MgSc2SnO6 (P-3m1) by MACE-MPA-0 (machine-learned potential) (remark: doubtful: it relaxed to a cell whose proportions differ from the given one's by over 8%) → atomic volume 13 Å^3/atom
Y4InSeS2 (I-4m2) by PET-MAD-S 1.6 (machine-learned potential) → atomic volume 24 Å^3/atom
Cs4CuBr3 (Cmmm) by HSE06 hybrid DFT → atomic volume 51 Å^3/atom
TaNb3S8 (Immm) by HISS (remark: doubtful: the cells may differ in a second way, such as a distortion that only some of them made, so their differences needn't come from the stated change) → atomic volume 20 Å^3/atom
TiRh3In2 (P4/mmm) by TM → atomic volume 16 Å^3/atom
PtCu2Ag3 (Cm) by EAM (force field) (remark: doubtful: it relaxed to a cell whose proportions differ from the given one's by over 8%) → atomic volume 15 Å^3/atom
CoPt4Pd (P4/mmm) by r2SCAN meta-GGA → atomic volume 15 Å^3/atom
TiRu3RhAl3 (P4mm) by DFT (PBEsol) → atomic volume 13 Å^3/atom
Sc8Se6TeS5 (P2/m) by HSE06+D3 → atomic volume 24 Å^3/atom
Ti6MoWFe4 (I4/mmm) by DFT (PBEsol) → atomic volume 13 Å^3/atom
Na2LaSbTe4 (P2/m) by HSEsol → atomic volume 32 Å^3/atom
Ca3WO6 (R-3) by DFT (PBEsol) → atomic volume 14 Å^3/atom; vs observed: Ca3WO6 (P21/c): volume = 12.91 Å³/atom (diffraction)
MgZr4N5 (I4/m) by DFT (PBEsol) → atomic volume 12 Å^3/atom
Zn2Ga3AlIn2 (C2/m) by r2SCAN meta-GGA → atomic volume 19 Å^3/atom
CaBiO2Cl (P21/m) by HSE06 hybrid DFT → atomic volume 20 Å^3/atom
SnSi7C2 (Cm) by DFT (PBEsol) → atomic volume 17 Å^3/atom
Sn6Te4S5 (P1) by rev-vdW-DF2 → atomic volume 27 Å^3/atom
Co5Si3 (Cmmm) by r2SCAN meta-GGA (remark: doubtful) → atomic volume 10 Å^3/atom
Y3ScAl4O12 (Pm) by DFT (PBEsol) → atomic volume 10 Å^3/atom
TaNiGa (P-6m2) by r2SCAN meta-GGA → atomic volume 14 Å^3/atom
Hf4AuC2P (P-6m2) by PET-OMAD-S (machine-learned potential) → atomic volume 15 Å^3/atom
Ca2Pb2TeS3 (I4/mmm) by MACE-MPA-0 (machine-learned potential) → atomic volume 28 Å^3/atom
La2CoAuC (P4/mmm) by mBEEF → atomic volume 21 Å^3/atom
CdZn2Se3 (P21/m) by rVV10 → atomic volume 24 Å^3/atom